Computed values

At the r²SCAN level, CaFe2O2S2 (space group P21/c) shows a maximum atomic magnetic moment μ_max of 3.29 μB, a magnetic polarization J of 0.00 T and an energy by which FM order is favored over the best competing order of -453.5 meV per magnetic atom.

According to r2SCAN+U, CrLaTeO6 (space group No. 163) has a crystallographic density Dx of 5.70 g/cm³ and a ΔE vs. competing phases of -32 meV/atom.

According to r2SCAN+U, chromium(IV) fluoride (space group No. 80) has a volume per atom of 14.0 Å³/atom. Measurements on CrF4 (C2/c) find a volume of 12.42 Å³/atom (diffraction).

At the PBE level, RbGdF4 (rubidium gadolinium fluoride) (space group No. 174) shows a maximum atomic magnetic moment μ_max of 6.85 μB, a magnetic polarization J of 0.86 T and an energy by which FM order is favored over the best competing order of 0.0 meV per magnetic atom.

According to r²SCAN, Cr2WMoO8 (space group C2) has a crystallographic density Dx of 6.89 g/cm³, a ΔE vs. competing phases of 174 meV/atom and a cohesion energy of 5.76 eV per atom.

According to r2SCAN+U, NaNiF4 (space group Cmc21) has a formation enthalpy of -2.27 eV per atom.

At the r2SCAN+rVV10 level, Bi2NBr2F (space group No. 6) shows a total magnetic moment per atom of 0.00 μB per atom.

At the r2SCAN+D4 level, silver(I) iodide (space group No. 164) shows a crystallographic density Dx of 6.00 g/cm³ and a ΔE vs. competing phases of -88 meV/atom. Measurements on AgI (phase not stated) find a density of 5.68 g/cm³ (298 K).

According to r²SCAN, TiMnFeSi (titanium manganese iron silicide) (space group No. 216) has a formation enthalpy of -0.41 eV per atom.

At the r²SCAN level, intermetallic PdTlPb6 (space group No. 87) shows a volume per atom of 29.1 Å³/atom.

According to r²SCAN, AgCsGeF6 (space group No. 149) has an energy required to liberate one F2 molecule of 5.23 eV per molecule and a first-step weight loss due to F2 release of 4.4 %.

According to r²SCAN, Tl2ThCl6 (space group Fm-3m) has a crystallographic density Dx of 4.99 g/cm³, a ΔE vs. competing phases of 19 meV/atom and a cohesion energy of 3.89 eV per atom.

At the r²SCAN level, Rb2TlGaTe4 (space group C2/c) shows a volume per atom of 40.6 Å³/atom.

At the G0W0 with the Bethe-Salpeter equation (from r2SCAN) level, berlinite (AlPO4) (space group P3121) shows a theoretical optical band gap (G0W0-BSE) of 8.58 eV, a lowest direct exciton energy (G0W0+BSE) of 8.67 eV and a theoretical exciton binding energy included in the optical gap of 1.12 eV. Experimentally, AlPO4 (phase not stated) has an optical gap of 8.1 eV.

At the PBE level, K2HfTe3 (space group Cmc21) shows a total magnetic moment per atom of 0.00 μB per atom.

At the r2SCAN+U level, strontium cobalt tungstate (space group No. 14) shows a band-edge d-orbital character (lesser of donor at the valence edge and acceptor at the conduction edge) of 44 %.

At the r²SCAN level, Cr2CuSe3Cl (space group No. 46) shows a formation enthalpy of -0.84 eV per atom.

At the r2SCAN+U level, Mn2CrF6 (manganese chromium fluoride) (space group No. 136) shows an energy by which FM order is favored over the best competing order of -12.3 meV per magnetic atom.

At the r2SCAN+rVV10 level, KGaSn2Se6 (potassium gallium tin selenide) (space group No. 1) shows a crystallographic density Dx of 4.58 g/cm³, a ΔE vs. competing phases of 21 meV/atom and a cohesion energy of 3.41 eV per atom.

According to LDA against the same mixture, calcium nitride fluoride (space group No. 141) (compare: mixture) has a LDA decomposition energy (compound minus competing-phase mixture) of -80 meV/atom.

According to r²SCAN, intermetallic NiPd3Zn (space group No. 65) has a theoretical bandgap energy of 0.00 eV.

At the r2SCAN+U level, NiPr2O3F2 (space group No. 66) (remark: 4f moments left out) shows a total magnetic moment per atom of 0.00 μB per atom.

At the r²SCAN level, KAgSe (potassium silver selenide) (space group No. 129) shows a shear modulus of 14 GPa and a Young's modulus E of 37 GPa.

At the r2SCAN+U level, Ac2NiCoO6 (space group P4/mmm) shows a volume per atom of 12.0 Å³/atom.